Simulation summary

r2SCAN meta-GGA predicts that Pb2MnGa2O6 (R-3m) (at 5 GPa) has a lattice constant a of 5.759 Å, a c-axis length of 15.44 Å, a density ρ of 7.916 g/cm^3, a mean nearest-neighbour distance of 1.925 Å and a ⟨d⟩ from the Pb site to its 9 NNs of 2.762 Å. DFT (PBEsol) gives orthorhombic Mo₂WCo₅Ni₄ (Pmm2, No. 25) an electronic density of states near the Fermi level (within about 0.4 eV) of 1.129 states/eV per atom. DFT-LDA gives hexagonal W₂Fe₃As (P6₃/mmc, No. 194) (in the unit cell of W₂Fe₃P) a calculated E_g of 0.00 eV. Measurements on NaCrS2 (O3-type layered, rhombohedral, R-3m) find an ordered moment of 3 μB (for Cr, quoted experimental value). r2SCAN-L gives trigonal sodium chromium disulfide (P-3m1, No. 164) a maximum spin magnetic moment on a single atom of 2.933 Bohr magnetons. DFT (PBEsol) gives monoclinic BaSrPb₂S₄ (P2/m, No. 10) a Debye temperature (elastic) of 246.3 K. PBEsol+DMFT gives orthorhombic MnCoSi (Pnma, No. 62) a largest persistent d-electron local moment in the paramagnet of 2.576 Bohr magnetons and a maximum short-time (τ = 0) d-shell moment of 2.980 Bohr magnetons. rev-vdW-DF2 gives monoclinic HfTa₂Te₆ (C2/m, No. 12) a formation enthalpy of -0.47 eV/atom. DD-PBE0 gives NOClF4 (I4cm) (at 1 GPa) a calculated E_g (direct) of 5.054 eV.